| crystal | space group | case | experiment | theory | result |
|---|---|---|---|---|---|
| CuTe₂Br | P2₁/c, No. 14 | - | - | r²SCAN+rVV10 | largest principal effective mass of holes 2.43 mₑ; energy separation to the next band at the valence band maximum 0.15 eV; minimum CB to CB+1 separation ΔE_min around the CBM 0.23 eV; smallest separation ΔE_min to the next band for near-edge hole states 0.00 eV; mean conduction-band effective mass parallel to the layers 0.95 mₑ |
| K2TiS2F2 | C2/m | - | - | r²SCAN+rVV10 | volume 19.4 Å^3/atom |
| TiRe₂ | P3̄m1, No. 164 | - | - | r²SCAN | formation enthalpy -0.33 eV atom⁻¹ |
| Sr₃Sc₂O₅I₂ | I2₁3, No. 199 | - | - | r²SCAN+rVV10 | electron DOS mass 0.39 mₑ; m*e along the lightest axis 0.40 mₑ; electron effective mass in the heaviest direction 0.40 mₑ; vertical energy gap from the conduction band edge to the next band up 0.66 eV; valence-band DOS effective mass 1.96 mₑ; lowest hole effective mass in any crystal direction 2.15 mₑ |
| hexagonal MoP | - | - | density 7.34 g/cm³ | r²SCAN | D_calc 7.31 g/cm³; energy relative to competing phases -114 meV atom⁻¹; crystal binding energy relative to isolated atoms 5.22 eV atom⁻¹; DOS at EF 0.37 per eV per atom |
| Sr₂CdZnO₄ | P2₁/m, No. 11 | - | - | HSE | magnetic moment per atom 0.00 μ_B/atom |
| RaWO₄ | I4₁/a, No. 88 | temperature: 600 | - | GGA-PBEsol | lattice thermal conductivity along the most conductive direction at 600 K from the Boltzmann transport equation with PBEsol 1.08 W m-1 K-1; lattice thermal conductivity along the least conductive direction at 600 K (BTE, PBEsol) 0.97 W m-1 K-1; lattice thermal conductivity anisotropy κ_max/κ_min at 600 K (PBEsol, BTE) 1.11; average κL at 600 K without isotope scattering (PBEsol, phonon BTE) 1.04 W m-1 K-1; phonon ⟨Γ/ω⟩ at 600 K (PBEsol, BTE) 7.7 %; PBEsol BTE phonon MFP at 50% thermal conductivity accumulation at 600 K 7.6 nm |
| Cd2GeSiAs4 | I-4 | - | - | a fit to the RPA's screening (on r²SCAN's bands) | screening wavenumber 1.19 Å⁻¹ |
| HfBeB | P6₃/mmc, No. 194 | - | - | linear response in PBEsol | electron-phonon coupling constant λ 0.40 |
| CsHgP | Cmcm, No. 63 | - | - | r²SCAN+rVV10 | formation enthalpy -0.38 eV atom⁻¹ |
| SnAs4 | R-3m | - | - | rev-vdW-DF2 | volume 21.8 Å^3/atom |
| anhydrite (CaSO₄) | Cmcm, No. 63 | - | density 2.98 g/cm³ (anhydrite, specific gravity) | GGA-PBEsol | D_calc 2.98 g/cm³ |
| MgIrH4 | P4/mmm | - | - | r²SCAN | D_calc 6.84 g/cm³; crystal binding energy relative to isolated atoms 2.96 eV atom⁻¹; DOS at EF 0.192 per eV per atom |
| Li₃TlCl₆ | C2/m, No. 12 | - | - | r²SCAN | magnetic moment per atom 0.00 μ_B/atom |
| BaPt₂ | Fd3̄m, No. 227 | - | - | GGA-PBEsol | D_calc 14.24 g/cm³; DOS at EF 0.56 per eV per atom |
| CsCu₂ICl₂ | P2₁/m, No. 11 | - | - | r²SCAN | optical dielectric constant 3.62 |
| PdPtBe | P4/mmm | - | - | r²SCAN | volume 12.5 Å^3/atom |
| La₃CuSnSe₇ | P6₃, No. 173 | - | - | r²SCAN | optical dielectric constant 7.97; frequency of the lowest-lying optical mode 38 cm-1; highest phonon frequency at Γ with the non-analytical term correction 266 cm-1; greatest of the three principal refractive indices 2.83; ⟨Z*⟩(Sn) 3.05 e |
| YScSn | Pnma, No. 62 | - | - | r²SCAN | D_calc 5.26 g/cm³; crystal binding energy relative to isolated atoms 4.56 eV atom⁻¹; DOS at EF 0.507 per eV per atom |
| Li2SnTeO6 | R3 | - | - | r²SCAN | largest principal effective mass of holes 4.37 mₑ; valence-band DOS effective mass 11.06 mₑ; energy separation to the next band at the valence band maximum 0.17 eV; smallest separation ΔE_min to the next band for near-edge hole states 0.00 eV |
| Sc₂SeI₂ | P3̄m1, No. 164 | wavelength: 633, thickness: 10 | - | r²SCAN | chroma C* 36; flat-surface solar absorptance 61 %; visible light transmittance of a film 10 nm thick 61 %; width of the energy window where the principal components of Re ε differ in sign 0.73 eV; reflectance difference between polarizations at 633 nm 17 points |
| Rb2KAu3Sb2 | R-3m | - | - | r²SCAN+rVV10 | magnetic moment per atom 0.00 μ_B/atom |
| Sr₃PbS₄ | I4/mmm, No. 139 | - | - | r²SCAN | me* 0.29 mₑ |
| KSrGeP2 | Fmmm | - | - | r²SCAN | volume 28.7 Å^3/atom |
| LiMg₃In₂ | P4/mmm, No. 123 | - | - | r²SCAN | room-temperature resistivity 7.9 μΩ·cm |
| PtCu3 | Pm-3m | - | - | r²SCAN+rVV10 | width of the energy window where the principal components of Re ε differ in sign 0.00 eV; chroma C* 5; CIELAB lightness 83; CIELAB red–green component 1; b* 5; smallest principal value of ħω_p 6.84 eV |
| Ba₂(O₂)F₂ | C2/m, No. 12 | - | - | r²SCAN+rVV10 | D_calc 5.38 g/cm³; energy relative to competing phases 18 meV atom⁻¹; crystal binding energy relative to isolated atoms 5.16 eV atom⁻¹ |
| Cs₂AgGeCl₅ | Ima2, No. 46 | - | - | r²SCAN, averaged at 300 K | ⟨mh*⟩ 3.47 mₑ |
| Mg₂In₃Te₅ | Immm, No. 71 | - | - | r²SCAN+rVV10 | width of the energy window where the principal components of Re ε differ in sign 0.19 eV; chroma C* 6; CIELAB lightness 71; CIELAB red–green component -6; b* 0.00; smallest principal value of ħω_p 2.77 eV |
| PdTe₂ | Pa3̄, No. 205 | no spin | PdTe2 (P-3m1): volume 23.90 Å³/atom (113 K, diffraction) | r²SCAN | volume 24.8 Å^3/atom |
| CaO | P6₃/mmc, No. 194 | temperature: 300, bands: hse06, doping: 19 | - | Boltzmann transport at a constant relaxation time (r²SCAN's bands fitted to HSE06's, with spin-orbit coupling) | thermoelectric power from the band structure alone for 10¹⁹ holes/cm³ at 300 K 311 μV/K; conductivity mass of holes (p = 10¹⁹ cm⁻³, T = 300 K) 1.35 mₑ; p-type complexity factor Nv*K* at 300 K and p = 10¹⁹ cm⁻³ 0.70; maximum p-type power factor at 300 K (τ = 10 fs) 3.4 μW/(cm K²); (S²σ)_max for hole doping along the highest-PF axis (CRTA, τ = 10 fs, T = 300 K) 9.4 μW/(cm K²); ratio of the maximum p-type power factor along the best axis to the worst-axis power factor at the same carrier concentration and 300 K 45.7 |
| K₄B₃N₃ | P321, No. 150 | - | - | r²SCAN | formation enthalpy -0.78 eV atom⁻¹ |